Simulation summary

As measured, ZrSiTe (P4/nmm) has a volume of 21.58 Å³/atom (diffraction). According to r²SCAN+rVV10, zirconium silicon telluride (ZrSiTe) (space group P4/nmm) has an atomic volume of 22.3 Å3/atom.
According to r²SCAN, a (0001)-oriented surface of SrZr$_3$C$_2$N$_2$ (space group R$\bar{3}$m) (another cut) has a surface formation energy of 2.71 J/m2.